First-principles data

In3Al5Au4 in P-42m
functional: PET-OMat-S (machine-learned potential)
arithmetic mean of the Voigt and Reuss shear moduli: 24.17 GPa
aggregate Young's modulus Y (VRH): 65.95 GPa
single-crystal elastic constant C11: 107.8 GPa
single-crystal elastic constant C12: 70.90 GPa
single-crystal elastic constant C13: 66.95 GPa
single-crystal elastic constant C33: 105.0 GPa

ZrHfN2 in C2/m
functional: r2SCAN
unit-cell parameter a: 12.19 Å
lattice parameter b: 3.161 Å
cell parameter along the c axis: 5.477 Å
density ρ: 10.48 g/cm³
average distance from each atom to its closest neighbor: 2.263 Å
cell angle beta (conventional cell): 116.7 degrees

Mo3WS5Se3 in Pm
functional: PET-OMat-S+D3(BJ) (machine-learned potential)
lowest Γ-point phonon frequency excluding acoustic modes (imaginary reported as negative): 25.68 cm-1

VZr3C4 in Pm-3m, (110)-plane biaxial strain: -1%
functional: r2SCAN
V/N: 12 Å3/atom

Ge3SO6 in Cmcm
functional: rev-vdW-DF2
remark: doubtful
mh* (harmonic average over directions): 3.778 m0

HfWMo2N4 in C2/m, +2% biaxial strain in the (001) plane
functional: r2SCAN
maximum first-shell bond length around tungsten: 2.227 Å
εzz (z normal to the (001) plane): -1.188 %

CaSn2AsBi in P3m1
functional: LDA
V/N: 29 Å3/atom

MoHfLi2O6 in R3
functional: AM05
V/N: 11 Å3/atom

NiKRbF4 in P4/mmm
functional: PBE+U
unit-cell parameter a: 4.106 Å
cell parameter along the c axis: 13.60 Å

L12-ordered Fe3Pd
functional: PBEsol
density ρ: 9.199 g/cm³
average distance from each atom to its closest neighbor: 2.595 Å
unit-cell parameter a: 3.671 Å
avg. NN distance at the Fe site (12 neighbors): 2.595 Å
experiment: a = 3.818 Å (diffraction)

NbTaAl2O8 in Pnc2
functional: MACE-MPA-0 (machine-learned potential)
V/N: 10 Å3/atom

VO2 in P4_2nm
functional: PBEsol+U
remark: not the ground state; doubtful: the cell isn't fully relaxed
largest local spin magnetic moment μ_spin: 0.993 μ_B